Computed values

Mg2BiO4 [P2221, no. 17] was studied in r2SCAN meta-GGA, where its volume equals 12.7 Å3/atom. Within optB86b-vdW, Gd2C [R-3m] is found to have a volume of 23.1 Å3/atom. Zr3N [P6322, no. 182] was studied in r2SCAN meta-GGA, where its volume equals 18.3 Å3/atom. Within r2SCAN meta-GGA, PdCaAs [Pnma, no. 62] is found to have a volume of 19.7 Å3/atom. Bi2CaSe4 [R-3m, no. 166] was studied in r2SCAN+rVV10, where its volume equals 28.3 Å3/atom. Within r2SCAN meta-GGA, elpasolite-type N2H8NaInF6 is found to have a volume of 8.8 Å3/atom. Within r2SCANh, Mo8Cu15AgO32 [C2, no. 5] is found to have a volume of 13.8 Å3/atom. Within r2SCAN meta-GGA, ZnAu3Pd4 [I4/mmm, no. 139] is found to have a volume of 15.7 Å3/atom. Within r2SCAN meta-GGA, Ni5SiP [P63cm] is found to have a volume of 10.7 Å3/atom. Within r2SCAN+U, MgFe2O4 [P4122] is found to have a volume of 10.5 Å3/atom. In experiments on it, the volume is 9.98 Å³/atom (diffraction). Ge12Sb6NTe24 [Cm, no. 8] (no spin) was studied in r2SCAN+rVV10, where its volume equals 29.4 Å3/atom. CeTa2Ru3 [P4/mmm] was studied in r2SCAN meta-GGA, where its volume equals 17.3 Å3/atom. Ba7MgGa32O56 [C2] was studied in r2SCAN meta-GGA, where its volume equals 14.7 Å3/atom. beta-dirubidium oxalate was studied in r2SCAN+rVV10, where its volume equals 15.6 Å3/atom. In the lab, it shows a volume of 16.09 Å³/atom (diffraction). Within r2SCAN+rVV10, Cd5OS4 [I-4m2, no. 119] is found to have a volume of 22.8 Å3/atom. Within r2SCAN meta-GGA, Gd3N2S [P-3m1, no. 164] is found to have a volume of 17.4 Å3/atom. SnAuY2 [Amm2, no. 38] was studied in r2SCAN meta-GGA, where its volume equals 26.0 Å3/atom. V3ScO9 [P21/m, no. 11] (no spin) was studied in HSE06 hybrid DFT, where its volume equals 10.0 Å3/atom. Within HSE06+D3, Zn2TiON2 [Cmc21] is found to have a volume of 11.8 Å3/atom. Within r2SCAN+rVV10, Cd2SiS4 [I-42m, no. 121] is found to have a volume of 24.2 Å3/atom. Within r2SCAN meta-GGA, RuH [Fm-3m] is found to have a volume of 7.8 Å3/atom. Within r2SCAN meta-GGA, tetragonal lanthanum orthovanadate [I41/amd, no. 141] is found to have a volume of 15.2 Å3/atom. When LaVO4 (P21/c) is measured, the volume is 13.90 Å³/atom (293 K, diffraction). Sn8MnGe15O48 [P1, no. 1] was studied in r2SCAN meta-GGA, where its volume equals 13.3 Å3/atom. WMgGdNaO6 [P21, no. 4] was studied in r2SCAN meta-GGA, where its volume equals 11.6 Å3/atom. ErPdIn [P-62m] was studied in r2SCAN meta-GGA, where its volume equals 21.2 Å3/atom. Ni5B2 [C2/c, no. 15] was studied in r2SCAN meta-GGA, where its volume equals 9.1 Å3/atom. Within HSE06 hybrid DFT, Ti7ZrPb8O32 [Fmm2, no. 42] is found to have a volume of 12.1 Å3/atom. SnCoNb [F-43m, no. 216] was studied in r2SCAN+rVV10, where its volume equals 17.2 Å3/atom. In the lab, SnCoNb (F-43m) shows a volume of 17.57 Å³/atom (diffraction). Cr3ScMg2S8 [R-3m, no. 166] was studied in r2SCAN meta-GGA, where its volume equals 19.5 Å3/atom. La3Mg7In4 [Immm] was studied in r2SCAN+rVV10, where its volume equals 26.2 Å3/atom. Si28C3P [I-43m, no. 217] was studied in B3LYP, where its volume equals 18.3 Å3/atom. Sr11Ag4In9 [Cmmm] was studied in r2SCAN meta-GGA, where its volume equals 31.0 Å3/atom.